Cd2 Ge1 Si1 Sr2 (P4mm) by HSE06 → D(E) averaged from about 0.2 eV below to about 0.2 eV above EF 0.159 states/eV per atom
Ag2 Br2 K1 Li2 N1 (R-3m) by PET-OMat-S (machine-learned potential) (remark: doubtful: the cell and its end members may not have kept one structure) → mixing enthalpy with respect to R-3m KLi4NBr2 and R-3m KAg4NBr2 33.3 meV per atom
Al1 B2 Ga1 Sb4 (Cm) by PET-MAD-S 1.6 (machine-learned potential) → arithmetic mean of the Voigt and Reuss shear moduli 48.06 GPa, isotropic Young's modulus in the Voigt–Reuss–Hill (VRH) scheme 117.5 GPa, Voigt-Reuss-Hill Poisson ratio ν_VRH 0.223, calculated Vickers hardness (empirical relation) 7.257 GPa, longitudinal acoustic velocity (polycrystalline average) 4.979 km/s, transverse elastic wave velocity in the polycrystal 2.974 km/s
MgLuAlO4 (Imma), -1% uniaxial strain along [010] by PBEsol → ε(0) 12.4
Al1 Ba1 Pd2 (Pmmn) by HSE06 (remark: doubtful: it includes the strain energy of another functional's geometry) → ΔHf -0.87 eV atom⁻¹
Be4 Cs1 P3 (P4/mmm), at 16 GPa by HISS → calculated band gap 1.26 eV
Mg1 Pb4 S3 Se1 Te1 (Cm) by PBEsol → directional harmonic mean hole mass ⟨1/mh*⟩⁻¹ 0.228 mₑ, arithmetic mean of the Voigt and Reuss shear moduli 27.55 GPa, isotropic Young's modulus in the Voigt–Reuss–Hill (VRH) scheme 70.11 GPa, highest zone-center phonon frequency of the computed cell 219.5 cm-1, mixing enthalpy with respect to C2/m MgPb4S4Se and C2/m MgPb4Te4Se 22.84 meV per atom, Voigt-Reuss-Hill Poisson ratio ν_VRH 0.273
In2 Ir2 La1 (I4/mmm) by PBEsol → arithmetic mean of the Voigt and Reuss shear moduli 9.51 GPa, isotropic Young's modulus in the Voigt–Reuss–Hill (VRH) scheme 27.75 GPa, Voigt-Reuss-Hill Poisson ratio ν_VRH 0.460
Sr8CoIrAu2 (I4/mmm) by r²SCAN (remark: doubtful: the cell isn't fully relaxed) → net magnetization 0.09 μB/atom
NbPd2Al (P4/mmm), at 2 GPa by r²SCAN → minimum optical phonon frequency ω_min at the Γ point (imaginary modes negative) 117.3 cm-1
Ag3 Ca2 La1 (P4/mmm), on the lattice of Ca2Mg3La by SCAN+rVV10 → D(E) averaged from about 0.2 eV below to about 0.2 eV above EF 0.721 states/eV per atom
InAlSb2 (C222) by MACE-MPA-0 (machine-learned potential) → ΔHf 0.03 eV atom⁻¹
Be1 Hg5 Se2 Te4 (P3m1) by r²SCAN → ΔHf -0.21 eV atom⁻¹
Mo2 Ti1 (Cmcm) by r²SCAN → ΔHf -0.13 eV atom⁻¹
Cd1 Li1 Rb1 S2 (I-4m2) by PBEsol on HSE06 bands + SOC → μn (directional avg., T = 300 K) 81.52 cm²/(V s), basal-plane component of the electron mobility tensor at room temperature 85.22 cm²/(V s), electron mobility along the c axis at room temperature 74.14 cm²/(V s)
tetragonal perovskite SrRuO3 (I4/mcm), +1% biaxial strain in the (110) plane by HSE06 → cell volume per atom 12.1 A^3/atom [expt.: unstrained SrRuO3 (Pnma): volume 12.08 Å³/atom (diffraction)]
Ag1 Cu5 (P-6m2) by PET-OMAD-S (machine-learned potential) → elastic tensor component C44 41.67 GPa, Voigt-Reuss-Hill Poisson ratio ν_VRH 0.353, longitudinal acoustic velocity (polycrystalline average) 4.699 km/s, transverse elastic wave velocity in the polycrystal 2.241 km/s, Debye temperature from elastic constants 324.2 K
Ga1 Rh2 Zn1 (P4/mmm) by HSE06 → cell volume per atom 13.4 A^3/atom
C4 Si3 Ti1 (Amm2), +1% biaxial strain in the (001) plane by PBEsol (remark: without LO-TO splitting) → highest-frequency Γ mode without LO–TO splitting 794 cm-1
O1 Ti6 (P-31m), +1% uniaxial strain along [11-20] by CHGNet 0.3.0 (machine-learned potential) (remark: without LO-TO splitting) → highest-frequency Γ mode without LO–TO splitting 185 cm-1
Al7 In1 O12 (Pm) by PBEsol (remark: doubtful) → directional harmonic mean hole mass ⟨1/mh*⟩⁻¹ 3.243 mₑ
α-NaFeO2-type SrHfN2 (R-3m) by PET-OMAD-S (machine-learned potential) → ΔHf -1.55 eV atom⁻¹
Ti2NbAl9 (Fmmm) by HSE06 → ΔHf -0.46 eV atom⁻¹
Cl1 Na2 O1 Rb1 (P4/mbm) by PBEsol → Debye temperature from elastic constants 288.0 K